How well do first-principles methods describe Na3Y(CO3)3 (Ama2)?

### Volume
| source | value | notes |
|---|---|---|
| r2SCAN+rVV10 | 11.61 Å³/atom | calculated |
| hybrid DFT (HSE06) | 11.91 Å³/atom | calculated |
| DFT (r2SCAN) | 11.77 Å³/atom | calculated |
| lab | 11.75 Å³/atom | 293 K, diffraction |